Computed values

## cubic CaGeO3 perovskite (Pm-3m)
RPA@r2SCAN results
ΔEf: -2.46 eV/atom
experiment: CaGeO3 (P-1): formation enthalpy -1280 kJ/mol (298 K, thermochemical tables)

## Cu2RbCsSSe (Cm, No. 8), 2 + 2 superlattice
r2SCAN results
ΔEf: -0.87 eV/atom